Simulation summary

1. lead zirconate [Pnma]: DFT (PBE) theoretical bandgap 2.71 eV
2. VWMoS6 (vanadium tungsten molybdenum sulfide), 2D form, on the lattice of NbWMoS6: DFT (LDA) theoretical bandgap 0.00 eV
3. C2 Mo3 N2 Nb1 [P3m1], +3.6% biaxial strain in the (0001) plane: DFT (r2SCAN) atomic volume 11.0 Å3/atom
4. CoNi2Cu2 [R-3m]: EAM (force field) G_H 69.06 GPa, VRH Young's modulus 178.9 GPa, second-order elastic constant C11 266.8 GPa, second-order elastic constant C12 101.4 GPa, second-order elastic constant C13 76.06 GPa, second-order elastic constant C33 272.1 GPa
5. Li3 Ni2 O6 Sb1 [C2/c]: DFT (PBE) maximum local spin moment 1.534 μ_B, energy per atom referenced to the C2/m-ordered phase with 67% unlike pairs 85.56 meV/atom; vs observed: Li3 Ni2 O6 Sb1 (C2/m): ordered moment = 1.62 μB (for Ni, at a low temperature, by neutron diffraction, on a powder)
6. CsCl-type RbBr [Pm-3m]: DFT (r2SCAN) mass per unit volume 3.902 g/cc, average distance from each atom to its closest neighbor 3.575 Å, length of lattice vector a 4.128 Å, average distance from the Rb site to its 8 nearest neighbors 3.575 Å; vs observed: RbBr (Fm-3m): density = 3.35 g/cm³ (single crystal, 300 K)
7. Ge1 Sb2 Se2 Te2, 2D form, +2% uniaxial strain in its plane, at right angles to a shortest lattice vector: rVV10 (remark: doubtful: the gap is so narrow that the bands may be inverted) conduction-band effective mass 0.11 mₑ
8. L12 titanium trialuminide [Pm-3m]: DFT (LDA) electronic density of states near the Fermi level (within about 0.2 eV) 0.549 states/eV per atom, Fermi-surface average of v_F 5.412 10⁵ m/s, energy relative to the C2/m phase -242.7 meV/atom
9. CdZn2O3 [Cmc21], +2% biaxial strain in the (001) plane: DFT (PBE) largest O–ligand distance in the first coordination shell 2.263 Å, relative change in the (001) interplanar spacing -2.132 %
10. Cd7 S1 Se2 Te4 [Cm]: SevenNet-0 (machine-learned potential) atomic volume 32.9 Å3/atom
11. titanium orthosilicate [P-3m1]: MACE-MPA-0 (machine-learned potential) (remark: without LO-TO splitting) ω_max(Γ) 1086 cm⁻¹
12. Mo4S5Se3 [P3m1]: r²SCAN+D3(BJ) atomic volume 18.8 Å3/atom
13. Hf1 O8 Si1 Sn2 [Cmm2]: DFT (PBEsol) atomic volume 11.1 Å3/atom
14. In2GaP3 (indium gallium phosphide) [I-4m2], on the lattice of In2GaAs3: MACE-MPA-0 (machine-learned potential) bulk modulus B_0 40 GPa
15. indium trihydride [Pm-3m]: DFT (PBEsol) theoretical bandgap 0.00 eV
16. O6 Sc2 Si1 Zn1 [I4/m], at 8 GPa: DFT (LDA) theoretical E_g^dir 2.099 eV
17. K1 O6 S1 V1 [P2_12_12_1]: revPBE (remark: doubtful: the cell may not be fully relaxed) theoretical bandgap 1.80 eV
18. NbMoS4, sheet: DFT (PBEsol) workfunction 6.03 eV
19. Cs2AgBiBr6 [P4/mmm], P4/mmm order with 67% unlike pairs: DFT (PBEsol) mass per unit volume 4.984 g/cc, average distance from each atom to its closest neighbor 3.030 Å
20. orthorhombic SiSe2 [Ibam], +1% biaxial strain in the (100) plane: r²SCAN+rVV10 theoretical bandgap 2.03 eV; vs observed: unstrained SiSe2 (phase not stated): band gap = 2.4 eV
21. tin dioxide [P3_221]: MACE-MPA-0 (machine-learned potential) atomic volume 19.4 Å3/atom; vs observed: SnO2 (P42/mnm): volume = 11.97 Å³/atom (diffraction)
22. boron phosphide [P6_3/mmc]: revTPSS (remark: doubtful: it includes the strain energy of another functional's geometry) E_f 0.02 eV atom⁻¹; vs observed: BP (F-43m): formation enthalpy = -115.5 kJ/mol (298 K, fluorine combustion calorimetry)
23. CrTiHfN3 [P3m1]: SevenNet-l3i5 (machine-learned potential) E_f -1.27 eV atom⁻¹
24. 4H-SnS2 [P63mc]: PBE+D3(BJ) theoretical bandgap 1.08 eV; vs observed: band gap = 2.22 eV (4-layer polytype, optical absorption)
25. B2 IrAl: DFT (PBEsol) (remark: doubtful: the smearing may have much effect on the result) G_H 98.78 GPa, VRH Young's modulus 261.5 GPa, second-order elastic constant C11 327.1 GPa, second-order elastic constant C12 207.4 GPa, ν_VRH 0.324, longitudinal sound velocity v_l (polycrystalline) 5.276 km/s
26. Zn2SSe [Cm]: MS2 directionally averaged hole effective mass (harmonic mean) 0.396 mₑ
27. BiAlO3 (bismuth aluminum oxide) [R3m]: PBE+D3(BJ) energy relative to the R3c phase 9.74 meV/atom
28. PtFe2 intermetallic [C2/m]: DFT (LDA) electronic density of states near the Fermi level (within about 0.2 eV) 0.962 states/eV per atom, spin polarization near E_F -43.72 %, maximum local spin moment 2.687 μ_B
29. Ba4 Na1 O1 Sb3 [I4/mcm]: DFT (PBE) conduction-band effective mass 0.49 mₑ
30. Na2TiWO6 (sodium titanium tungsten oxide) [R3], -1.5% uniaxial strain along [11-20]: HSE03 theoretical bandgap 3.15 eV
31. As4 Ge3 [I-43d], -0.8% biaxial strain in the (001) plane: SevenNet-l3i5+D3(BJ) (machine-learned potential) atomic volume 21.8 Å3/atom
32. HfSnO4 (hafnium tin oxide) [Cmmm], +0.5% uniaxial strain along [001]: PET-OMat-S (machine-learned potential) (remark: without LO-TO splitting) ω_max(Γ) 735 cm⁻¹